Simulation summary

Ag7Hf6F31 (R-3); r2SCAN; V/N 12 Å3/atom
NiRh (C2/m); r2SCAN; V/N 12 Å3/atom
KLi2AsO4 (I-42m); r2SCAN; V/N 12 Å3/atom
Ag3Au2Sn (Fddd); r2SCAN; V/N 18 Å3/atom
C8H13NO2 (P2_1); r2SCAN+rVV10; V/N 8 Å3/atom [experimental value: volume 8.90 Å³/atom (193 K, diffraction)]
Rb6I5Br (C2/m); r2SCAN+rVV10; V/N 47 Å3/atom
Y2Ag2Zn3 (C2/m); r2SCAN; V/N 20 Å3/atom
Cs3TiCl7 (P4/mbm); r2SCAN+rVV10; V/N 32 Å3/atom
SrPdGaGe2 (I-4m2); r2SCAN; V/N 20 Å3/atom
8H perovskite NaBa4Ru3O12; r2SCAN; V/N 14 Å3/atom [experimental value: volume 13.99 Å³/atom (diffraction)]
Zr2PdAu3 (P4mm); r2SCAN; V/N 18 Å3/atom
CsNa3Tl2I6 (C2/m); r2SCAN+rVV10; V/N 39 Å3/atom